formula; space group; case; functional; remark; result; measured
RhAg6F12; R-3; -; r2SCAN meta-GGA; -; E_f -1.4 eV atom⁻¹; -
Pd5CdSb; P4/mmm; -; r2SCAN meta-GGA; -; theoretical band-gap energy 0.0 eV; -
D019 GaTi3; P6_3/mmc; -; DFT (PBEsol); -; "density 5.63 g/cm3; energy above the lowest-energy combination of other phases -19 meV/atom; density of states at the Fermi energy 0.68 per eV per atom"; -
Pb6LaSr; P4/mmm; -; r2SCAN meta-GGA; -; "density 9.93 g/cm3; energy above the lowest-energy combination of other phases 0 meV/atom; cohesive energy of the solid 3.32 eV atom⁻¹; density of states at the Fermi energy 0.66 per eV per atom"; -
Ga2InAs3; Cc; -; r2SCAN+rVV10; -; theoretical minimum direct band gap 0.64 eV; -
InCdAgSe3; I-42d; temperature: 300; r2SCAN+rVV10; -; "lattice thermal conductivity along the most conductive direction at 300 K (BTE, r2SCAN) 0.81 W/m-K; κL (avg., isotopically pure, 300 K, r2SCAN-BTE) 0.80 W/m-K; 4-phonon to total scattering rate ratio for heat-carrying modes (phonon BTE, r2SCAN, 300 K) 37.6 %; phonon mean free path at 50% cumulative lattice thermal conductivity at 300 K (BTE, r2SCAN) 14.3 nm; aa component of the lattice thermal conductivity tensor at 300 K (BTE with r2SCAN force constants) 0.81 W/m-K; κph(300 K) parallel to b from the Peierls–Boltzmann equation at the r²SCAN level 0.81 W/m-K"; -
Ti2CO; I41/amd; -; r2SCAN meta-GGA; -; ρph(300 K) along the most conductive axis 14.38 μΩ·cm; -
U2Ga3Al; P-6m2; -; r2SCAN meta-GGA; -; "largest atomic magnetic moment 2.55 Bohr magnetons; magnetization 0.00 T; abs(P(EF)) 0.00 %"; -
clinopyroxene MnNaGe2O6; -; -; HSE06 hybrid DFT; with a line 81% as strong at 829 cm⁻¹; position of the strongest IR peak (HSE06) 737 cm^-1; -
Mg6GeO8; Fm-3m; temperature: 300; HSE06 hybrid DFT; -; "lattice thermal conductivity (LTC) along the highest-LTC direction, HSE06-BTE, 300 K 13.79 W/m-K; isotropic average of κl at 300 K in the absence of isotopic disorder (HSE06 Boltzmann transport calculation) 14.15 W/m-K; 4-phonon scattering normalised by total scattering for heat-transporting modes at 300 K (phonon Boltzmann equation, HSE06 hybrid DFT) 3.3 %; phonon MFP at 50% of cumulative κL at 300 K from the HSE06 Boltzmann transport equation 49.2 nm; HSE06 lattice thermal conductivity in the a direction at 300 K from the phonon BTE 13.79 W/m-K; b-axis lattice thermal conductivity at 300 K (HSE06, phonon BTE) 13.79 W/m-K"; -
Sb8Te9; R-3m; -; HSE06+D3; -; mean atomic volume 30 Å³/atom; volume 31.85 Å³/atom (293 K, diffraction)
TiMgDy2O6; P2_1/c; -; PBE0; without LO-TO splitting; highest phonon wavenumber at q = 0 (without LO–TO splitting) 716 cm^-1; -